Ag₈ZnGa₂ (C2/m) by r²SCAN => electronic density of states at the Fermi level N(E_F) 0.24 per eV per atom
PtGe (C2/m) by r²SCAN => ratio of bulk modulus to shear modulus 4.58, longitudinal speed of sound 3.84 km s⁻¹, shear-wave speed c_s 1.58 km s⁻¹, average sound velocity 1.79 km s⁻¹, T_D 207 K, minimum lattice contribution to the thermal conductivity 0.59 W/mK [expt.: PtGe (orthorhombic MnP-type, Pnma): Debye temperature = 274 K (ceramic, calorimetric, low-temperature specific heat fit below 6 K)]
LaPdGe₃ (I4mm) by r²SCAN => electric field gradient (EFG) V_zz at lanthanum nuclei -0.08 ×10²¹ V/m², asymmetry parameter η of the La EFG tensor 0.00, magnitude of the La quadrupole coupling constant 0.393 MHz, highest zero-field quadrupole resonance frequency of the La nuclei 0.084 MHz, electric field gradient (EFG) V_zz at palladium nuclei -1.84 ×10²¹ V/m², asymmetry parameter η of the Pd EFG tensor 0.00
Hg (R-3m) by r²SCAN => orbital-resolved DOS at E_F for Hg 5d (eV⁻¹ per Hg atom) 0.007